DFT results

compound  symmetry  system  experiment  functional  calculated energy gap [eV]
Cs2InCrCl6  Fm-3m  on the lattice of Cs2InCrBr6  -  MVS  1.86
FePb4  P4/mcc  constrained to the FeSn4 lattice  -  HSE06  0.00
Al6PAs5  R3  -  -  PBEsol  1.64
GdPd2Si2  I4/mmm  -4.5% uniaxial strain along [001]  -  PBEsol  0.00
Cu2CaSiTe4  I-42m  -  -  WC  0.89
WCu2Al8  C2/m  constrained to the WMo2Al8 lattice  -  r²SCAN  0.00
Ga2AsSb  Fdd2  I-4 order  GaAs0.5Sb0.5 (alloy, F-43m): band gap 0.81 eV  PBEsol  0.15
YInCO  R-3m  -  -  HSE06  1.24
TaNi2B4  Immm  at 3 GPa  -  r²SCAN  0.00
TaNb3As2P2  Cm  -  -  HSEsol  0.00
ZnWO4  Pnc2  -  -  HSE06  4.09
C-type Lu2Si2O7  -  -  optical gap 7.15 eV (10 K, exciton peak in synchrotron VUV luminescence excitation)  DD-RSH-CAM+SOC  8.68
C3HClS3  P2_1/c  -  -  HSE06+D3(BJ)  3.09
MnFe4Co2Ni  I4/mmm  -  -  r²SCAN  0.00
BaGa2B2O7  Cmcm  (001) in-plane biaxial strain of -4.5%  -  HSE06  6.03
Sc3Ir2Hg3  P-62m  constrained to the Sc3Ir2Ag3 lattice  -  PBEsol  0.00